ScTiAg4 (space group P4/mmm) / DFT-r2SCAN / unit cell dimension a: 3.464 Å / lattice parameter c: 8.864 Å / ρ: 8.184 g/cm³ / average distance from each atom to its closest neighbor: 2.854 Å / average bond length from Ti to its 10 closest atoms: 2.856 Å
Ga$_6$N$_2$P$_3$As (space group P3m1, no. 156) / DFT-r2SCAN / unit cell dimension a: 3.674 Å / lattice parameter c: 18.00 Å / ρ: 4.846 g/cm³ / average distance from each atom to its closest neighbor: 2.175 Å
double perovskite strontium aluminum tantalate (space group Fm$\bar{3}$m, no. 225) / DFT-r2SCAN / unit cell dimension a: 7.787 Å / ρ: 6.741 g/cm³ / average distance from each atom to its closest neighbor: 2.088 Å / average bond length from Sr to its 12 closest atoms: 2.753 Å [lab value: a = 7.791 Å (double perovskite)]
ordered AgIn$_{0.5}$Ga$_{0.5}$Se$_{0.5}$Te$_{1.5}$ (space group P1, no. 1), under 2 GPa pressure / DFT-HSE06 / unit cell dimension a: 6.247 Å / lattice constant b: 6.315 Å / lattice parameter c: 7.446 Å / ρ: 6.015 g/cm³ / average distance from each atom to its closest neighbor: 2.569 Å / minimum first-shell coordination distance d$_{min}$ of Ga: 2.422 Å
Zr$_2$AuAl$_2$ (space group P4/mbm, no. 127) / DFT-r2SCAN / unit cell dimension a: 6.592 Å / lattice parameter c: 4.323 Å / ρ: 7.660 g/cm³ / average distance from each atom to its closest neighbor: 2.672 Å
BaAuIn$_3$ (space group I4mm, no. 107), ε$_{biax}$ = -1% in the (110) plane / DFT-r2SCAN / unit cell dimension a: 4.813 Å / lattice parameter c: 11.93 Å / ρ: 8.163 g/cm³ / average distance from each atom to its closest neighbor: 2.937 Å / minimum first-shell coordination distance d$_{min}$ of Ba: 3.605 Å / longest Ba–X distance (X = first-shell neighbor): 3.895 Å
Hf$_6$PtAl$_2$ (space group P$\bar{6}$2m, no. 189) / DFT-r2SCAN / unit cell dimension a: 7.917 Å / lattice parameter c: 3.338 Å / ρ: 12.10 g/cm³ / average distance from each atom to its closest neighbor: 2.830 Å / minimum first-shell coordination distance d$_{min}$ of Pt: 2.694 Å / longest Pt–X distance (X = first-shell neighbor): 2.694 Å [lab value: a = 7.905, c = 3.344 Å (polycrystal, X-ray powder diffraction)]
Ca$_3$SiO (space group Imma, no. 74), ε$_{biax}$ = +1% in the (001) plane / DFT-HSE06 / unit cell dimension a: 6.712 Å / lattice constant b: 9.494 Å / lattice parameter c: 6.638 Å / ρ: 2.580 g/cm³ / average distance from each atom to its closest neighbor: 2.517 Å / minimum first-shell coordination distance d$_{min}$ of Ca: 2.366 Å [lab value: Ca3SiO (Imma): a = 6.67, b = 9.43, c = 6.67 Å (powder X-ray diffraction, on the paper's own axes)]
germanium disulfide (space group I$\bar{4}$2d, no. 122), under 2 GPa pressure / DFT-r2SCAN / unit cell dimension a: 5.390 Å / lattice parameter c: 9.217 Å / ρ: 3.393 g/cm³ / average distance from each atom to its closest neighbor: 2.217 Å / minimum first-shell coordination distance d$_{min}$ of Ge: 2.217 Å / longest Ge–X distance (X = first-shell neighbor): 2.217 Å [lab value: GeS2 (I-42d) at ambient pressure: a = 5.48, c = 9.143 Å (diffraction); GeS2 (orthorhombic, Fdd2) at ambient pressure: density 2.94 g/cm³ (287 K)]
LuAlB$_2$O$_6$ (space group R$\bar{3}$, no. 148) / DFT-r2SCAN / unit cell dimension a: 4.672 Å / lattice parameter c: 15.04 Å / ρ: 5.599 g/cm³ / average distance from each atom to its closest neighbor: 1.517 Å
InGa$_2$P$_3$ (space group P3m1, no. 156), ε$_{biax}$ = +0.8% in the (0001) plane / DFT-r2SCAN / unit cell dimension a: 3.990 Å / lattice parameter c: 9.704 Å / ρ: 4.309 g/cm³ / average distance from each atom to its closest neighbor: 2.391 Å / minimum first-shell coordination distance d$_{min}$ of Ga: 2.351 Å / longest Ga–X distance (X = first-shell neighbor): 2.420 Å
CaPtGe (space group Imm2, no. 44), under 1.5 GPa pressure / DFT-r2SCAN / unit cell dimension a: 4.322 Å / lattice constant b: 7.260 Å / lattice parameter c: 7.445 Å / ρ: 8.751 g/cm³ / average distance from each atom to its closest neighbor: 2.685 Å / minimum first-shell coordination distance d$_{min}$ of Pt: 2.520 Å
RuNiSi$_2$ (space group Cm, no. 8) / DFT-r2SCAN / unit cell dimension a: 8.343 Å / lattice constant b: 2.925 Å / lattice parameter c: 4.073 Å / ρ: 7.483 g/cm³ / average distance from each atom to its closest neighbor: 2.381 Å / ∠(a, c) of the conventional cell: 105.4 degrees
calcium stannate (space group Imma, no. 74) / DFT-HSE06 / unit cell dimension a: 5.640 Å / lattice constant b: 7.911 Å / lattice parameter c: 5.594 Å / ρ: 5.503 g/cm³ / average distance from each atom to its closest neighbor: 2.103 Å [lab value: CaSnO3 (perovskite type, Pnma): density 5.572 g/cm³ (X-ray cell volume)]
BaZrSb$_2$O$_8$ (space group P$\bar{3}$m1, no. 164) / DFT-r2SCAN / unit cell dimension a: 5.816 Å / lattice parameter c: 7.377 Å / ρ: 4.611 g/cm³ / average distance from each atom to its closest neighbor: 1.963 Å
ordered AgGaS$_{0.5}$Se$_{1.5}$ (space group C2, no. 5), ε$_{biax}$ = +1.6% in the (001) plane / DFT-HSE06 / unit cell dimension a: 12.54 Å / lattice constant b: 6.100 Å / lattice parameter c: 5.831 Å / ρ: 5.272 g/cm³ / average distance from each atom to its closest neighbor: 2.425 Å / minimum first-shell coordination distance d$_{min}$ of Ga: 2.320 Å